Formula & Space group & System & Theory & Remark & Calculated band gap [eV] & lab value \\
\hline
Al5GaP5As & P1 & - & r2SCAN+D4+SOC & - & 1.76 & - \\
Ca3ZnO & Pm-3m & +1% biaxial strain in the (110) plane & DFT-PBEsol & - & 0.00 & - \\
rock salt CdTe & - & +1.6% uniaxial strain along [001], other dimensions held & SCAN & - & 0.00 & unstrained CdTe (F-43m): band gap 1.44 eV \\
RbCd4P2Sb & R-3m, #166 & on the lattice of RbCd4P2As & DFT-r2SCAN & - & 0.27 & - \\
Ag2HgGeO4 & Ama2, #40 & - & M05 & - & 1.34 & - \\
C5H2BrI2N & P21/c, #14 & - & HSE06+D3(BJ) & - & 3.94 & - \\
SrPbLa2CoTe2O12 & R3, #146 & - & DFT-HSE06 & doubtful: two programs disagree under PBEsol & 3.78 & - \\
Li4IrO4 & I4/m & - & HISS & not the ground state & 2.94 & - \\
CoAgAl & P3m1, #156 & - & PBEsol+DMFT & - & 0.00 & - \\
V3Mo3Ge2 & Pmm2, #25 & on the lattice of V3Cr3Ge2 & DFT (LDA) & - & 0.00 & - \\
Ag8Zr & I4/mmm, #139 & - & HSE12 & - & 0.00 & - \\
Sc6TeO12 & R-3, #148 & at 12 GPa & DFT (LDA) & - & 3.97 & - \\
bcc SF6 & Im-3m, #229 & at 2 GPa & GW (G₀W₀@HSE06) & - & 13.34 & - \\
Ba2FePbO6 & Fm-3m, #225 & at 3 GPa & DFT-HSE06 & not the ground state & 0.00 & - \\
Al2SeSCl2 & Pm, #6 & -2.4% uniaxial strain along [010] & QSGW & - & 6.09 & - \\
cubic BaSi2 & - & at 4.5 GPa & optB88-vdW & - & 0.00 & BaSi2 (Pnma) at ambient pressure: band gap 1.3 eV \\
PdNiIn2Bi & P3m1, #156 & +2.25% biaxial strain in the (10-10) plane, other dimensions held & DFT-PBEsol & - & 0.00 & - \\
C6H12S2 & P-1, #2 & - & GW (G₀W₀@HSE06) & - & 5.32 & - \\
HgTcF6 & C2/m, #12 & +3.38% shear strain between [001] and [010] & r2SCAN+D3(BJ) & - & 0.00 & - \\
CdHg3Mg4S2Se6 & Cm, #8 & +2% uniaxial strain along [010] & rSCAN & - & 0.63 & - \\
TiSiGe & Amm2, #38 & +0.75% biaxial strain in the (010) plane & DFT-HSE06 & - & 0.00 & - \\
MgRhNiIn & F-43m, #216 & - & DFT-PBEsol & - & 0.00 & - \\
Ca2ZnGe & Fm-3m, #225 & - & DFT-PBEsol & - & 0.00 & - \\
WRuCoSi3 & Pmm2 & - & vdW-DF-cx & - & 0.00 & - \\
coesite (SiO2) & - & +1.6% biaxial strain in the (010) plane & GW (G₀W₀@r2SCAN) & - & 8.82 & unstrained SiO2 (phase not stated): band gap 9.1 eV (298 K) \\
SrBr2 & R-3m, #166 & - & PBE0 & - & 6.16 & - \\
TaCuTe2 & P21/m & - & DFT-HSE06 & - & 0.00 & - \\
MgBeHg4Se6 & P3m1, #156 & - & PBE0-1/3 & - & 1.51 & - \\
Ti4W5 & P-3m1 & +1% biaxial strain in the (10-10) plane & DFT-HSE06 & - & 0.00 & - \\
FePd2PtNi4 & Pmmm & on the lattice of FeCo2PtNi4 & r2SCAN+rVV10 & - & 0.00 & - \\
Hf2InP & P63/mmc, #194 & -0.75% biaxial strain in the (0001) plane & DFT-PBEsol & - & 0.00 & - \\
CuInCr4Se8 & F-43m, #216 & spins up-up-down-down & DFT-r2SCAN & - & 0.67 & - \\